Calculated properties

With r²SCAN, we obtain for Pd₅Y₃ (space group Cmcm) a formation enthalpy of -0.9 eV per atom.
With r²SCAN, we obtain for Cu₂AgSiS₄ (space group I-42m) a logarithmic derivative of the magnetic moment with respect to volume of 8.44 and a bulk modulus under hydrostatic loading of 79.2 GPa.
Calculations on Rb2NiAuBr6 (space group I4/mmm) with HSE yield a calculated bandgap of 1.0 eV.
With HSE, we obtain for EuCr(PO4)2 (space group C2/c) a highest Eu on-site moment magnitude within atom-centered spheres of 5.95 μB and a highest Cr on-site moment magnitude within atom-centered spheres of 2.38 μB.
With r²SCAN, we obtain for Rb₂ThAs₂O₈ (space group P2₁/c) a V/N of 16 A^3/atom. In experiments on it, the volume is 15.96 Å³/atom (293 K, diffraction).
Calculations on In₂Zn₂Sr (space group I4/mmm) with r²SCAN yield a formation enthalpy of -0.3 eV per atom.
With r²SCAN, we obtain for Rb₂HPO₄ (space group P2₁) a per-atom electron population of the occupied Rb(4p) states of 6.0, a barycentre of the filled part of the Rb 4p band referenced to the valence band edge E_v of -8.96 eV, a per-atom electron population of the occupied H(1s) states of 0.4, a barycentre of the filled part of the H 1s band referenced to the valence band edge E_v of -7.58 eV, a per-atom electron population of the occupied P(3p) states of 1.1 and a barycentre of the filled part of the P 3p band referenced to the valence band edge E_v of -4.49 eV.
Calculations on VCdTlCl₆ (space group C2/c) with r2SCAN+U+rVV10 yield a density of states effective mass for electrons of 6.2 m_0, an effective density of states in the conduction band at 300 K of 3.9e+20 cm⁻³, a ΔE to next CB (same spin) of 0.00 eV, a hole effective mass of 5.7 m_0, an effective hole mass for density of states calculations of 5.8 m_0 and an effective density of states for holes at T = 300 K of 3.5e+20 cm⁻³.
Calculations on ScCoSr₂O₅ (space group P2₁) with r2SCAN+U yield a modulus of rigidity (G) of 43.5 GPa, a modulus of elasticity in tension of 110 GPa, a negative ratio of transverse to axial strain of 0.27, a mass density of 4.95 g cm⁻³, a bulk modulus under hydrostatic loading of 75.6 GPa and a universal elastic anisotropy (A_U) of 2.1.
With r²SCAN, we obtain for NbNiP8 (space group P-31c) a ρλ along the worst axis of 33.6 ×10⁻¹⁶ Ω m² and a spin polarization of the current of -35 %.
Calculations on Cu₈Ni₄Sc (space group I4/mmm) with r²SCAN yield a main component V_zz of the EFG tensor at Sc of 0.49 ×10²¹ V/m², an EFG asymmetry (Sc) of 0.00, a magnitude of C_Q(Sc) of 2.63 MHz, a highest nuclear quadrupole resonance frequency of scandium of 0.563 MHz, a main component V_zz of the EFG tensor at Ni of -2.52 ×10²¹ V/m² and an EFG asymmetry (Ni) of 0.75.
With r²SCAN, we obtain for Na₂B₂Se₇ (space group C2/c) a hole effective mass m_h* at 10° from [001] of 1.2 m_0, a hole effective mass along b of 1.7 m_0 and a hole mass 10° off the bc-plane normal of 4.9 m_0.